[SOGGA11-X] Na₆OTe₂ (P3̄m1, No. 164): calculated electronic band gap = 3.86 eV
[DD-PBE0] 1T-hafnium diselenide, +1.6% uniaxial strain along [1-100], other dimensions held: calculated electronic band gap = 1.07 eV [observed: HfSe2 (P-3m1): band gap 1.13 eV (n-type)]
[HSE06] LiInSi2O6 (C222): calculated electronic band gap = 5.28 eV
[HSE06] Ag₂HgGeSe₄ (I4̄, No. 82): calculated electronic band gap = 0.83 eV
[HSE06] BiSb₃O₈ (C2, No. 5), +3% biaxial strain in the (001) plane: calculated electronic band gap = 3.51 eV
[AM05] LiMgBi (R-3m): calculated electronic band gap = 0.72 eV [observed: LiMgBi (antifluorite type, F-43m): band gap 0.4 eV]
[HSE06] In₂Al₃AsP₄ (R3m, No. 160): calculated electronic band gap = 1.98 eV
[PBEsol] BaMgCu₂P₂ (P3̄m1, No. 164), -1% biaxial strain in the (11-20) plane: calculated electronic band gap = 0.00 eV
[HSE06] C5Ge2Si3 (Imm2): calculated electronic band gap = 0.00 eV
[PBEsol+U+SOC] Mg₂HgZnTe₄ (Pmm2, No. 25): calculated electronic band gap = 0.74 eV
[PBEsol] InGa₄P₂As₃ (R3m, No. 160), +1.2% biaxial strain in the (0001) plane: calculated electronic band gap = 0.45 eV
[HSEsol] BaInPdCd (R3m, No. 160): calculated electronic band gap = 0.00 eV
[HSE06] PbLaNaSeTe₂ (Cmcm, No. 63): calculated electronic band gap = 1.71 eV
[HISS] CuGa3As2Te2 (P-4m2): calculated electronic band gap = 1.31 eV
[HSE06] YPd₂Ge₂ (I4/mmm, No. 139), +1% uniaxial strain along [100], other dimensions held: calculated electronic band gap = 0.00 eV
[Hartree-Fock] Zn₂Sb₂O₇ (C2/m, No. 12): calculated electronic band gap = 12.45 eV
[HISS] Pd₂InHf (P4/mmm, No. 123), on the lattice of Pd2InAl: calculated electronic band gap = 0.00 eV [observed: unstrained Pd2InHf (Heusler, Fm-3m): band gap 0 eV (a metal, no gap)]
[HSE06] MgK₂ZnH₆ (Fm3̄m, No. 225): calculated electronic band gap = 1.48 eV
[HISS] PdCuGa2 (Fm-3m): calculated electronic band gap = 0.00 eV
[HSE06] LT-zirconium molybdate, -0.8% biaxial strain in the (001) plane: calculated electronic band gap = 4.64 eV
[HISS] Zr₃AlC₂ MAX phase: calculated electronic band gap = 0.00 eV
[HISS] Sc₂PdPtZn (Cm, No. 8): calculated electronic band gap = 0.00 eV
[HSE06] magnesium tantalate (C2/m, No. 12): calculated electronic band gap = 6.13 eV [observed: MgTa2O6 (P42/mnm): optical gap 4.28 eV (at an unstated temperature, from the absorption edge in transmission, on a single crystal)]
[r²SCAN+rVV10] Sr₃Zn₂P₄ (C2/m, No. 12): calculated electronic band gap = 0.00 eV